[RPBE] Ru2Al3 (space group I4/mmm) (remark: not checked against measurements): λ = 0.171, a-axis transport EPC constant = 0.159, λtr along the c axis = 0.193, logarithmically averaged phonon energy ħω_log = 22.8 meV
[PBEsol] Ni4YB (space group No. 191) (remark: not checked against measurements): λ = 0.218, a-axis transport EPC constant = 0.211, λtr along the c axis = 0.216, logarithmically averaged phonon energy ħω_log = 19.5 meV
[r2SCAN with spin–orbit coupling] GaAu2Mg (space group No. 194) (remark: not checked against measurements): λ = 0.306, a-axis transport EPC constant = 0.316, λtr along the c axis = 0.307, logarithmically averaged phonon energy ħω_log = 10.5 meV
[PBEsol] NiAs-type platinum monobismuthide (remark: not checked against measurements): λ = 0.486, a-axis transport EPC constant = 0.460, λtr along the c axis = 0.511, logarithmically averaged phonon energy ħω_log = 7.87 meV [lab value: electron–phonon coupling constant 0.526 (by McMillan's formula from the critical temperature, on a single crystal)]
[r2SCAN with spin–orbit coupling] Ni4YSi (space group No. 65), with b the longer of the a and b axes (remark: not checked against measurements): λ = 0.267, a-axis transport EPC constant = 0.265, transport e-ph coupling strength in the b direction, λtr,b = 0.279, λtr along the c axis = 0.258, logarithmically averaged phonon energy ħω_log = 20.8 meV
[RPBE] CrB-type tungsten monoboride (remark: not checked against measurements): λ = 0.700, a-axis transport EPC constant = 0.740, transport e-ph coupling strength in the b direction, λtr,b = 0.678, λtr along the c axis = 0.782, logarithmically averaged phonon energy ħω_log = 21.9 meV
[RPBE] B2 PdLu (remark: not checked against measurements): λ = 0.265, transport electron-phonon coupling constant λtr = 0.313, logarithmically averaged phonon energy ħω_log = 8.94 meV
[r2SCAN with spin–orbit coupling] A15 trimolybdenum silicide (remark: not checked against measurements): λ = 0.431, transport electron-phonon coupling constant λtr = 0.413, logarithmically averaged phonon energy ħω_log = 25.1 meV
[PBEsol] rock-salt hafnium(III) nitride (space group No. 225) (remark: not checked against measurements): λ = 0.710, transport electron-phonon coupling constant λtr = 0.940, logarithmically averaged phonon energy ħω_log = 25.6 meV
[PBEsol] breithauptite (nickel monoantimonide) (remark: not checked against measurements): λ = 0.286, a-axis transport EPC constant = 0.311, λtr along the c axis = 0.347, logarithmically averaged phonon energy ħω_log = 14.4 meV
[RPBE] SnAuCu (space group No. 139) (remark: not checked against measurements): λ = 0.562, a-axis transport EPC constant = 0.576, λtr along the c axis = 0.532, logarithmically averaged phonon energy ħω_log = 6.33 meV
[r2SCAN] Heusler AlHfCu2 (space group No. 225) (remark: not checked against measurements): λ = 0.332, transport electron-phonon coupling constant λtr = 0.386, logarithmically averaged phonon energy ħω_log = 12.2 meV
[r2SCAN] SrAg2Ge2 (space group I4/mmm) (remark: not checked against measurements): λ = 0.359, a-axis transport EPC constant = 0.349, λtr along the c axis = 0.326, logarithmically averaged phonon energy ħω_log = 12.3 meV
[r2SCAN] Y2Rh3Ge (space group R-3m) (remark: not checked against measurements): λ = 0.461, a-axis transport EPC constant = 0.438, λtr along the c axis = 0.476, logarithmically averaged phonon energy ħω_log = 13.4 meV
[PBEsol] CrB-type yttrium monosilicide (space group No. 63) (remark: not checked against measurements): λ = 0.246, a-axis transport EPC constant = 0.272, transport e-ph coupling strength in the b direction, λtr,b = 0.258, λtr along the c axis = 0.306, logarithmically averaged phonon energy ħω_log = 22.3 meV
[RPBE] Ni5Al3 (space group Cmmm), with the a axis shorter than b (remark: not checked against measurements): λ = 0.192, a-axis transport EPC constant = 0.218, transport e-ph coupling strength in the b direction, λtr,b = 0.215, λtr along the c axis = 0.198, logarithmically averaged phonon energy ħω_log = 19.6 meV
[r2SCAN] Ir3Mo (space group No. 194) (remark: not checked against measurements): λ = 0.405, a-axis transport EPC constant = 0.409, λtr along the c axis = 0.423, logarithmically averaged phonon energy ħω_log = 18.8 meV
[r2SCAN] AlTa2C MAX phase (space group No. 194) (remark: not checked against measurements): λ = 0.320, a-axis transport EPC constant = 0.335, λtr along the c axis = 0.317, logarithmically averaged phonon energy ħω_log = 22.0 meV
[r2SCAN with spin–orbit coupling] Ag5Sr (space group No. 191) (remark: not checked against measurements): λ = 0.280, a-axis transport EPC constant = 0.269, λtr along the c axis = 0.269, logarithmically averaged phonon energy ħω_log = 8.47 meV
[r2SCAN with spin–orbit coupling] D019 Rh3Mo (remark: not checked against measurements): λ = 0.461, a-axis transport EPC constant = 0.435, λtr along the c axis = 0.456, logarithmically averaged phonon energy ħω_log = 21.1 meV
[r2SCAN with spin–orbit coupling] Ca2Pd3Ge (space group R-3m) (remark: not checked against measurements): λ = 0.195, a-axis transport EPC constant = 0.191, λtr along the c axis = 0.216, logarithmically averaged phonon energy ħω_log = 13.4 meV
[PBEsol] CuBe2 (space group Fd-3m) (remark: not checked against measurements): λ = 0.173, transport electron-phonon coupling constant λtr = 0.188, logarithmically averaged phonon energy ħω_log = 37.8 meV
[r2SCAN] AlTiCu2 (space group No. 225) (remark: not checked against measurements): λ = 0.283, transport electron-phonon coupling constant λtr = 0.332, logarithmically averaged phonon energy ħω_log = 16.8 meV
[RPBE] δ-AuSn (space group P63/mmc) (remark: not checked against measurements): λ = 0.569, a-axis transport EPC constant = 0.544, λtr along the c axis = 0.639, logarithmically averaged phonon energy ħω_log = 6.22 meV